Calculated properties

r-boron nitride (No. 160), at 4.5 GPa by GFN1-xTB (tight binding) (remark: without LO-TO splitting) -> highest optical phonon frequency at Γ 1275 cm⁻¹ [measured: BN (rhombohedral, ABC stacking, R3m) at ambient pressure: highest zone-centre phonon 1366 cm⁻¹ (powder, Raman spectroscopy)]
hexagonal Ti₄SiC₂As (No. 187) by PET-OMat-S (machine-learned potential) -> cell volume per atom 13.2 A^3/atom
orthorhombic indium aluminum phosphide InAl₂P₃ (No. 31) by r2SCAN meta-GGA -> cell volume per atom 22.1 A^3/atom
SnGePAs (R3m) by DFT (PBEsol) -> enthalpy of formation 0.12 eV per atom